According to r2SCAN+D3(BJ), cubic ZnCuRhY (F$\bar{4}$3m) has a mean atomic volume of 16.3 Å³/atom.

According to HSE06, monoclinic InSc$_{3}$Sr$_{2}$O$_{8}$ (Cm) has a mean atomic volume of 12.7 Å³/atom.

According to r2SCAN, triclinic AlTlZnSeS$_{2}$Te (P1) has a mean atomic volume of 26.3 Å³/atom.

At the HSE06 level, monoclinic ordered K$_{0.4}$Na$_{0.6}$H (C2/m) shows a mean atomic volume of 17.5 Å³/atom.

At the PBEsol level, monoclinic HfCs$_{2}$Cl$_{4}$Br$_{2}$ (C2/m) (biaxially strained by +2% in the (100) plane) shows a mean atomic volume of 32.7 Å³/atom.

According to PBEsol, cubic IrZrLiSi (F$\bar{4}$3m) has a mean atomic volume of 14.6 Å³/atom.

At the TM level, trigonal Ti$_{2}$HfSiC$_{4}$ (P3m1) (biaxially strained by +1.6% in the (0001) plane) shows a mean atomic volume of 13.0 Å³/atom.

According to MS-B86bl, monoclinic MoTi$_{2}$C (C2/m) has a mean atomic volume of 13.3 Å³/atom.

At the HSE06 level, monoclinic Rb$_{4}$H$_{2}$O$_{2}$BrCl (Pm) shows a mean atomic volume of 26.1 Å³/atom.

According to r2SCAN, cubic PbCuRhTi (F$\bar{4}$3m) has a mean atomic volume of 16.1 Å³/atom.

At the HSE06 level, NbMoNiAl (F-43m) shows a mean atomic volume of 14.6 Å³/atom.

At the r2SCAN+SOC level, trigonal SnK$_{2}$H$_{6}$ (P$\bar{3}$m1) shows a mean atomic volume of 14.3 Å³/atom.

According to PET-OMAD-S (machine-learned potential), monoclinic Ca$_{6}$SeTe$_{3}$S$_{2}$ (C2) has a mean atomic volume of 27.1 Å³/atom.

Measurements on ZnTe (P63mc) find a volume of 27.59 Å³/atom (diffraction). At the PET-OMat-S+D3(BJ) (machine-learned potential) level, wurtzite ZnTe (P63mc) shows a mean atomic volume of 28.2 Å³/atom.

At the PBEsol level, rhombohedral ordered Hg$_{0.4}$Cd$_{0.6}$S$_{0.6}$Te$_{0.4}$ (R3m) shows a mean atomic volume of 28.5 Å³/atom.

According to mBEEF, Cs2KAg3C6 (C2/m) has a mean atomic volume of 29.1 Å³/atom.

According to PBEsol, SrCuGe3 (I4mm) has a mean atomic volume of 19.5 Å³/atom.

According to r2SCAN, monoclinic Sb$_{3}$AlNAs$_{3}$ (Cm) (biaxially strained by +1.5% in the (001) plane) (remark: doubtful: it relaxed to a cell whose proportions differ from the given one's by over 8%) has a mean atomic volume of 26.6 Å³/atom.

At the Stillinger-Weber (force field) level, orthorhombic ordered ZnSe$_{0.5}$Te$_{0.5}$ (Pmc2$_{1}$) shows a mean atomic volume of 25.6 Å³/atom.

According to PET-OMAD-S (machine-learned potential), tetragonal GaPt$_{2}$Zr$_{2}$Sb (I$\bar{4}$2d) has a mean atomic volume of 20.3 Å³/atom.

According to r2SCAN, Zr2MoN (Immm) has a mean atomic volume of 16.7 Å³/atom.

According to r2SCAN, monoclinic Cd$_{2}$Si$_{2}$Bi$_{3}$Sb (C2) has a mean atomic volume of 32.7 Å³/atom.

According to r2SCAN, rhombohedral ordered Ga$_{0.5}$Al$_{0.5}$N (R$\bar{3}$m) (under an applied pressure of 12 GPa) has a mean atomic volume of 8.5 Å³/atom.

According to N12, trigonal B$_{3}$PAsSb (P3m1) (under an applied pressure of 2 GPa) has a mean atomic volume of 13.9 Å³/atom.

According to HSE06, tetragonal Al$_{2}$AuTi (P4/mmm) has a mean atomic volume of 15.7 Å³/atom.

As measured, Nb3AgO8 (Ibam) has a volume of 11.16 Å³/atom (diffraction). At the HISS level, monoclinic Nb$_{3}$AgO$_{8}$ (C2/c) shows a mean atomic volume of 12.4 Å³/atom.

At the rVV10 level, monoclinic Sn$_{3}$VS$_{5}$Se$_{3}$ (Pm) shows a mean atomic volume of 23.9 Å³/atom.

At the PET-OMAD-S (machine-learned potential) level, CdHgZn2Te4 (I-4) shows a mean atomic volume of 31.0 Å³/atom.

At the r2SCAN level, rhombohedral TaKF$_{6}$ (R$\bar{3}$) shows a mean atomic volume of 23.6 Å³/atom.

According to LDA, CrB-type YSi (Cmcm) (under uniaxial strain of -1.6% in the [100] direction) has a mean atomic volume of 20.5 Å³/atom.

Measurements on unstrained InSb (F-43m) find a volume of 33.98 Å³/atom (diffraction). At the LDA level, zinc-blende InSb (F-43m) (+2% uniaxial strain along [110]) shows a mean atomic volume of 34.0 Å³/atom.

According to r2SCAN+rVV10, tetragonal In$_{4}$N$_{2}$PAs (I$\bar{4}$) has a mean atomic volume of 20.4 Å³/atom.